Computed values

crystal & symmetry & system & method & remark & result & lab value \\
\hline
zinc silicon nitride (ZnSiN2) & P3m1 & - & PBE & without LO-TO splitting & maximum zone-center phonon frequency (no LO-TO splitting) 986 cm⁻¹ & - \\
cubic disilver oxide & Pn-3m & - & r²SCAN & - & elastic stiffness c11 84.64 GPa; elastic stiffness c12 83.21 GPa; elastic stiffness c44 -0.97 GPa & - \\
L12 CdPt3 & - & - & PET-OMAD-S (machine-learned potential) & - & bulk modulus B0 196 GPa & - \\
lithium chloride (LiCl) & Fm-3m & on the lattice of LiBr & PBEsol & - & mean nearest-neighbour (NN) spacing 2.705 Å; avg. NN distance at the Cl site (6 neighbors) 2.705 Å & - \\
AlAs3In2 & Cm & Cm order & MACE-MPA-0 (machine-learned potential) & - & bulk modulus B0 59 GPa & - \\
yttrium orthotantalate (YTaO4) & P-4m2 & at 4.5 GPa & PET-OMat-S (machine-learned potential) & - & mean atomic volume 11 Å³ per atom & YTaO4 (P2/c) at ambient pressure: volume = 12.22 Å³/atom (diffraction) \\
NbO5Ta & I4mm & - & vdW-DF-cx & doubtful: it includes the strain energy of another functional's geometry & formation enthalpy -2.6 eV atom⁻¹ & - \\
zinc monosulfide (ZnS) & F-43m & on the lattice of ZnSe & PBEsol & - & bulk modulus B0 39 GPa & unstrained ZnS (zincblende, F-43m): bulk modulus = 75 GPa \\
CdS2Sn & Cm & - & MACE-MPA-0+D3(BJ) (machine-learned potential) & doubtful & formation enthalpy -0.5 eV atom⁻¹ & - \\
Hf2Si4TiZr & Pm & - & rev-vdW-DF2 & - & mean density of states in a window of roughly ±0.2 eV centred on EF 0.261 states/eV per atom & - \\
ordered GeS0.5Se0.5 & Pmn21 & +2.4% biaxial strain in the (010) plane, other dimensions held & rev-vdW-DF2 & - & elastic strain energy 6.999 meV per atom; average in-plane stress (tensile positive) 2.108 GPa & - \\
B1 indium(II) selenide & - & - & PET-OMat-S (machine-learned potential) & - & mean atomic volume 26 Å³ per atom & - \\
BiC2Nb & P63mc & - & PBE+D3(BJ) & - & mean atomic volume 18 Å³ per atom & - \\
Bi2Te & P-3m1 & +0.75% biaxial strain in the (0001) plane & GFN1-xTB (tight binding) & - & elastic strain energy 0.728 meV per atom; average in-plane stress (tensile positive) 0.330 GPa & - \\
SnPbSe2 & R-3m & -2.4% biaxial strain in the (10-10) plane & PET-MAD-S 1.6 (machine-learned potential) & - & elastic strain energy 7.034 meV per atom; average in-plane stress (tensile positive) -1.681 GPa & - \\
thallium thiogallate (TlGaS2) & P-6m2 & - & PBE+D3(BJ) & - & mean atomic volume 25 Å³ per atom & - \\